PBE gives CaZnAsI in R3m an elastic stiffness coefficient c11 of 76.74 GPa, an elastic stiffness coefficient c12 of 19.09 GPa, an elastic stiffness coefficient c13 of 0.05 GPa, an elastic stiffness coefficient c33 of 3.32 GPa and an elastic stiffness coefficient c44 of 0.05 GPa.

PET-OMAD-S (machine-learned potential) predicts that Si3GeSn2 in Imm2 (+0.8% uniaxial strain along [001]) has a mean atomic volume of 24.8 Å³/atom.

PBEsol gives a sheet of Ti4SeS7 (+1.5% uniaxial strain along a shortest lattice vector, other dimensions held) a z_max − z_min of the atomic positions of 3.029 angstrom.

HSE06@PBE gives cubic boron monoarsenide in F-43m a calculated lowest direct bandgap of 4.124 eV. In experiments on it, the smallest direct gap is 4.12 eV (zinc blende, 300 K, spectroscopic ellipsometry).

PET-MAD-S 1.6 (machine-learned potential) predicts that a 2D sheet of MoSSe has an enthalpy of formation of -0.86 eV atom⁻¹.

PBEsol predicts that Sn2SiGeO8 in Pmmm (+2% biaxial strain in the (001) plane) has an elastic strain energy of 14.14 meV per atom and an average in-plane stress (tensile positive) of 10.75 GPa.

PBEsol predicts that B1 barium monotelluride (+3.6% uniaxial strain along [001], other dimensions held) has an average nearest-neighbor distance ⟨dNN⟩ of 3.475 angstrom, a shortest Te–neighbor distance in the first coordination shell of 3.475 angstrom and a largest Te–ligand distance in the first coordination shell of 3.600 angstrom.

SCAN gives BaAl4 in I4/mmm (at 2 GPa) an average DOS within approximately ±0.2 eV of the Fermi level of 0.243 states/eV per atom.

PBEsol predicts that HfZrNbN3 in P-3m1 (+3% biaxial strain in the (0001) plane, other dimensions held) has an average nearest-neighbor distance ⟨dNN⟩ of 2.263 angstrom, a shortest N–neighbor distance in the first coordination shell of 2.248 angstrom and a largest N–ligand distance in the first coordination shell of 2.332 angstrom.

LDA predicts that GaN in R-3m has a calculated lowest direct bandgap of 1.255 eV. Experiment gives GaN (P63mc) a band gap of 3.5 eV (bulk).

PBE+D3(BJ) gives Sn2Ge2SSe7 in Cm (+3% uniaxial strain along [001]) a largest Sn–ligand distance in the first coordination shell of 2.740 angstrom and a mean transverse strain ε_trans of -1.101 %.

r²SCAN predicts that TiNbGe4 in F222 (-4.5% biaxial strain in the (001) plane) has an average DOS within approximately ±0.2 eV of the Fermi level of 0.319 states/eV per atom.

PBEsol predicts that MnCrF4 in Cmmm has a mean atomic volume of 12.5 Å³/atom.

PBEsol predicts that Fe2Ni5 in C2/m (+1.5% biaxial strain in the (001) plane) has a mean atomic volume of 10.8 Å³/atom.

TPSS gives RhNi2Al6 in C2/m (at 15 GPa) (remark: doubtful) an average DOS within approximately ±0.2 eV of the Fermi level of 0.372 states/eV per atom.

PBEsol gives ZrTiWSi6 in P2 (-1.5% biaxial strain in the (001) plane) an average DOS within approximately ±0.2 eV of the Fermi level of 0.246 states/eV per atom, an elastic strain energy of 9.120 meV per atom and an average in-plane stress (tensile positive) of -6.891 GPa.

PBE gives LiYCu4 in F-43m a mean atomic volume of 15.4 Å³/atom.

PBE gives Pb2ScBiO6 in P4/mmm (at 6 GPa) a relative volume change of -4.387 %.

r²SCAN gives perovskite rubidium trifluoromanganate a highest spin magnetic moment among all atomic sites of 4.576 μB.

PBE gives infinite-layer CaCoO2 in P4/mmm (+2% uniaxial strain along [100], other dimensions held) a magnetic moment of 0.51 μB/atom.

PBE+U gives K3Mn2FeO6 in P-1 a magnetic moment of 0.00 μB/atom.

PET-OMat-S (machine-learned potential) predicts that Zr8C3N5 in C2/m (C2/m order with 29% unlike pairs) has an enthalpy of formation of -1.51 eV atom⁻¹.

r²SCAN predicts that Hg2SeS in P-4m2 has a mean atomic volume of 27.9 Å³/atom.

HSE06@PBE gives 4H-carborundum (-4.5% biaxial strain in the (0001) plane) a calculated lowest direct bandgap of 4.153 eV. When unstrained SiC (cubic, F-43m) is measured, the smallest direct gap is 6.0 eV (300 K).